At the r²SCAN level, rhombohedral gallium(III) oxide (Ga2O3) (space group R3m, No. 160) shows a unit cell dimension a of 3.151 Å, a lattice parameter c of 17.91 Å, a density of 6.063 g cm⁻³, an avg. NN distance rNN of 1.946 Å, a min. O–1NN distance of 1.820 Å and a maximum first-shell bond length around oxygen of 2.070 Å. When Ga2O3 (corundum, R-3c) is measured, the density is 6.44 g/cm³ (calculated from unit cell).
At the GGA-PBEsol level, tetragonal tantalum tetratelluride (TaTe4) (space group P4/mcc, No. 124) shows a unit cell dimension a of 6.508 Å, a lattice parameter c of 6.791 Å, a density of 7.982 g cm⁻³ and an avg. NN distance rNN of 2.865 Å. In experiments on it, a = 6.51, c = 6.81 Å (powder X-ray diffraction).
At the HSE level, CdZn2STe2 (space group I-4m2) (+1.5% uniaxial strain along [001]) shows a unit cell dimension a of 4.246 Å, a lattice parameter c of 18.45 Å, a density of 5.295 g cm⁻³, an avg. NN distance rNN of 2.571 Å, a min. Cd–1NN distance of 2.799 Å and a maximum first-shell bond length around cadmium of 2.799 Å.
According to r²SCAN, orthorhombic B4AlSb3As2 (space group Imm2, No. 44) (+2.25% axial strain in the [001] direction) has a unit cell dimension a of 3.654 Å, a lattice parameter b of 18.86 Å, a lattice parameter c of 5.318 Å, a density of 5.305 g cm⁻³, an avg. NN distance rNN of 2.212 Å and a min. As–1NN distance of 2.103 Å.
At the r²SCAN level, monoclinic ordered K1.5Rb0.5GeAs2 (space group Cm, No. 8) shows a unit cell dimension a of 15.26 Å, a lattice parameter b of 6.579 Å, a lattice parameter c of 7.112 Å, a density of 3.397 g cm⁻³, an avg. NN distance rNN of 2.858 Å and a cell angle beta (conventional cell) of 117.5 degrees.
According to HSE, orthorhombic CuGaSeTe (space group I2_12_12_1, No. 24) has a unit cell dimension a of 5.845 Å, a lattice parameter b of 5.893 Å, a lattice parameter c of 11.55 Å, a density of 5.675 g cm⁻³, an avg. NN distance rNN of 2.494 Å and an average distance from Te to its 4 nearest neighbors of 2.593 Å.
At the r²SCAN level, Ge3Si (space group R3m) shows a unit cell dimension a of 3.965 Å, a lattice parameter c of 19.42 Å, a density of 4.635 g cm⁻³, an avg. NN distance rNN of 2.413 Å, a min. Si–1NN distance of 2.398 Å and a maximum first-shell bond length around silicon of 2.418 Å.
According to HSE, cubic ordered HfAuIn0.25Ga0.75 (space group P-43m, No. 215) (at 2 gigapascals) has a unit cell dimension a of 6.256 Å, a density of 12.38 g cm⁻³, an avg. NN distance rNN of 2.694 Å, a min. Ga–1NN distance of 2.694 Å, a maximum first-shell bond length around gallium of 2.694 Å and a volumetric strain of -1.461 %.
At the r²SCAN level, orthorhombic chromium tetraboride (CrB4) (space group Immm, No. 71) shows a unit cell dimension a of 2.849 Å, a lattice parameter b of 4.732 Å, a lattice parameter c of 5.461 Å, a density of 4.297 g cm⁻³, an avg. NN distance rNN of 1.796 Å and a min. B–1NN distance of 1.724 Å. Experimentally, it has a = 2.872, b = 4.748, c = 5.486 Å (293 K, diffraction, on the paper's own axes). Experimentally, CrB4 (orthorhombic, Pnnm) has a density of 4.25 g/cm³.
According to r²SCAN, Sn3Pb3S2Se4 (space group C2) (-1% biaxial strain in the (010) plane) has a unit cell dimension a of 7.314 Å, a lattice parameter b of 13.10 Å, a lattice parameter c of 7.311 Å, a density of 6.832 g cm⁻³, an avg. NN distance rNN of 2.859 Å and a min. S–1NN distance of 2.735 Å.
At the r²SCAN level, hexagonal ScPdP (space group P-62m, No. 189) shows a unit cell dimension a of 6.602 Å, a lattice parameter c of 3.777 Å, a density of 6.372 g cm⁻³ and an avg. NN distance rNN of 2.541 Å.
According to r²SCAN, zinc(II) oxide (ZnO) (+1% axial strain in the [11-20] direction) has a unit cell dimension a of 3.232 Å, a lattice parameter c of 5.197 Å, a density of 5.707 g cm⁻³, an avg. NN distance rNN of 1.972 Å, a min. Zn–1NN distance of 1.972 Å and a maximum first-shell bond length around zinc of 1.980 Å. When unstrained ZnO (P63mc) is measured, a = 3.249 Å. When unstrained ZnO (zincite, P63mc) is measured, the density is 5.61 g/cm³.
At the r²SCAN level, tetragonal TiSi4C5 (space group I-4, No. 82) (+3.6% (001) biaxial strain) shows a unit cell dimension a of 7.248 Å, a lattice parameter c of 4.297 Å, a density of 3.240 g cm⁻³, an avg. NN distance rNN of 1.925 Å, a min. C–1NN distance of 1.908 Å and a maximum first-shell bond length around carbon of 2.053 Å.
According to r²SCAN, rhombohedral CuSiAsS (space group R3m, No. 160) has a unit cell dimension a of 3.774 Å, a lattice parameter c of 18.50 Å, a density of 4.337 g cm⁻³ and an avg. NN distance rNN of 2.217 Å.
At the r2SCAN+D3(BJ) level, 2H-tungsten disulphide (at 2 gigapascals) shows a unit cell dimension a of 3.153 Å, a lattice parameter c of 12.08 Å, a density of 7.918 g cm⁻³, an avg. NN distance rNN of 2.399 Å, a min. W–1NN distance of 2.399 Å and a maximum first-shell bond length around tungsten of 2.399 Å. When WS2 (2H, P63/mmc) at ambient pressure is measured, a = 3.154 Å. When WS2 (tungstenite, hexagonal, P63/mmc) at ambient pressure is measured, the density is 7.5 g/cm³ (283 K).
According to r²SCAN, orthorhombic SrCaAuZn (space group Amm2, No. 38) has a unit cell dimension a of 4.453 Å, a lattice parameter b of 4.390 Å, a lattice parameter c of 11.47 Å, a density of 5.778 g cm⁻³ and an avg. NN distance rNN of 2.944 Å.
At the r²SCAN level, Ti3Si (space group Cmcm) shows a unit cell dimension a of 5.779 Å, a lattice parameter b of 9.516 Å, a lattice parameter c of 4.495 Å, a density of 4.613 g cm⁻³ and an avg. NN distance rNN of 2.724 Å.
At the r²SCAN level, trigonal Ga2B4As3Sb3 (space group P3m1, No. 156) shows a unit cell dimension a of 3.754 Å, a lattice parameter c of 18.55 Å, a density of 5.667 g cm⁻³ and an avg. NN distance rNN of 2.231 Å.
According to r²SCAN, orthorhombic PtNi3Al4 (space group Cmmm, No. 65) has a unit cell dimension a of 5.875 Å, a lattice parameter b of 11.62 Å, a lattice parameter c of 2.909 Å, a density of 8.008 g cm⁻³ and an avg. NN distance rNN of 2.503 Å.
According to r²SCAN, cubic magnesium indium selenide (MgIn2Se4) (space group Fd-3m, No. 227) has a unit cell dimension a of 11.34 Å, a density of 5.197 g cm⁻³ and an avg. NN distance rNN of 2.640 Å.
According to HSE, cubic silver tetrathiophosphate (Ag3PS4) (space group P-43m, No. 215) (+0.5% (111) biaxial strain) has a unit cell dimension a of 5.628 Å, a density of 4.497 g cm⁻³, an avg. NN distance rNN of 2.253 Å, a min. Ag–1NN distance of 2.577 Å, a maximum first-shell bond length around silver of 2.596 Å and an εzz (z normal to the (111) plane) of -0.564 %.
According to r2SCAN+D3(BJ), tetragonal Ta2Se (space group P4/nmm, No. 129) (+1% (001) biaxial strain) has a unit cell dimension a of 3.397 Å, a lattice parameter c of 9.834 Å, a density of 12.90 g cm⁻³, an avg. NN distance rNN of 2.722 Å, a min. Se–1NN distance of 2.679 Å and a maximum first-shell bond length around selenium of 2.807 Å. Experiment gives unstrained Ta2Se (P4/nmm) a = 3.375, c = 9.832 Å.
At the r²SCAN level, monoclinic thallium hafnium bromide (Tl2HfBr6) (space group C2/m, No. 12) shows a unit cell dimension a of 12.88 Å, a lattice parameter b of 7.466 Å, a lattice parameter c of 7.674 Å, a density of 5.934 g cm⁻³, an avg. NN distance rNN of 2.782 Å and a cell angle beta (conventional cell) of 126.0 degrees.
According to HSE, tetragonal Rb2PoBr6 (space group I4/m, No. 87) has a unit cell dimension a of 7.781 Å, a lattice parameter c of 11.46 Å, a density of 4.114 g cm⁻³ and an avg. NN distance rNN of 2.954 Å.